DFT results

Hf2V2CN3 (space group C2/m), +3% biaxial strain in the (100) plane by PBEsol => density of states within about 0.2 eV of the Fermi energy 0.567 states/eV per atom, E(ε) − E(0) 29.17 meV per atom, average in-plane stress (tensile positive) 14.61 GPa
NbTaO4 (space group #65), pressurized to 9 GPa by PBE => density of states within about 0.2 eV of the Fermi energy 0.483 states/eV per atom
WHfLi2O6 (space group #146) by optB88-vdW => hole effective mass (harmonic mean over directions) 2.215 m_0
GaAlN2 (space group #187) by vdW-DF-cx => V/N 15 Å^3/atom
cubic Cr2NiO4, (001) plane strained biaxially by +4.5% by r2SCAN => V/N 10 Å^3/atom [measured: unstrained Cr2NiO4 (Fd-3m): volume 10.24 Å³/atom (302 K, diffraction)]
ferroelectric NbLiO3 (space group #161) by LDA (remark: doubtful) => hole effective mass (harmonic mean over directions) 1.775 m_0
In3AsSb2 (space group I-4m2), +1.5% biaxial strain in the (001) plane by HSE06 (remark: doubtful: the step to a band edge, which was taken from another method's bands, may not hold here) => calculated band gap 0.0 eV
NbTaN2 (space group #174) by LAK (remark: doubtful: it includes the strain energy of another functional's geometry) => ΔH_f -1.2 eV/atom
wurtzite AlSb (space group #186) by r2SCAN => transverse sound velocity v_t of the polycrystalline aggregate 2.759 km/s, elastic-constant Debye temperature T_D 295.3 K [measured: AlSb (F-43m): transverse speed of sound 2.84 km/s, Debye temperature 294 K]
InCa3 (space group #225) by r2SCAN => ΔH_f -0.3 eV/atom
Ge3C2 (space group #8), (001) plane strained biaxially by -0.75% by PBE => unit cell dimension a 19.31 angstrom, lattice parameter b 3.059 angstrom, unit-cell parameter c 4.894 angstrom, mass density 5.723 g/cm3, mean distance to the closest neighbouring atom 1.942 angstrom, min. C–1NN distance 1.499 angstrom
Al2Mn3Nb3 (space group #160) by PBEsol => density of states within about 0.2 eV of the Fermi energy 1.066 states/eV per atom, spin polarization ratio near the Fermi energy -14.40 %, largest single-site spin moment (m_max) 1.759 μ_B
NbWGe2Si2 (space group Amm2), on the lattice of VWGe2Si2 by PBE => density of states within about 0.2 eV of the Fermi energy 0.260 states/eV per atom
Hf2SSe2Te (space group #8), under uniaxial strain of -2.4% in the [001] direction by PBE+D3(BJ) => unit cell dimension a 25.76 angstrom, lattice parameter b 3.749 angstrom, unit-cell parameter c 6.297 angstrom, mass density 7.569 g/cm3, mean distance to the closest neighbouring atom 2.642 angstrom, min. S–1NN distance 2.527 angstrom
AgSbCl2I2 (space group P3m1) by revPBE+D3(BJ) => density of states within about 0.2 eV of the Fermi energy 0.474 states/eV per atom
Pb2STe (space group P4/nmm), at 3 GPa by r2SCAN => unit cell dimension a 4.369 angstrom, unit-cell parameter c 12.27 angstrom, mass density 8.139 g/cm3, mean distance to the closest neighbouring atom 2.950 angstrom, min. S–1NN distance 2.894 angstrom, longest S bond length in the first coordination shell 3.089 angstrom
TaNbVN3 (space group P-6m2), P-6m2 order with 14% unlike pairs by PET-OMat-S (machine-learned potential) => V/N 10 Å^3/atom
Mo8N5 (space group #65) by PET-OMat-S (machine-learned potential) => ΔH_f -0.3 eV/atom
Cu3Au-type Au3Pd by PBEsol (remark: doubtful) => density of states within about 0.2 eV of the Fermi energy 0.318 states/eV per atom
CrTiN2 (space group #123) by LDA => net magnetic moment μ 0.6 μB/atom
Zn2CaN2 (space group #164) by PBE => softest optical mode frequency at q = 0 (negative if unstable) 146.9 1/cm
GaP (space group #166) by GFN1-xTB (tight binding) => bulk modulus B_0 59 GPa [measured: GaP (zincblende, F-43m): bulk modulus 88.7 GPa]
HgPbS2 (space group #115) by HSE06 => calculated band gap 1.3 eV
Ni6Pd2Ge7Si (space group #6), ε_biax = +1% in the (001) plane, all other strains zero by r2SCAN => density of states within about 0.4 eV of the Fermi energy 0.298 states/eV per atom, E(ε) − E(0) 2.683 meV per atom, average in-plane stress (tensile positive) 3.296 GPa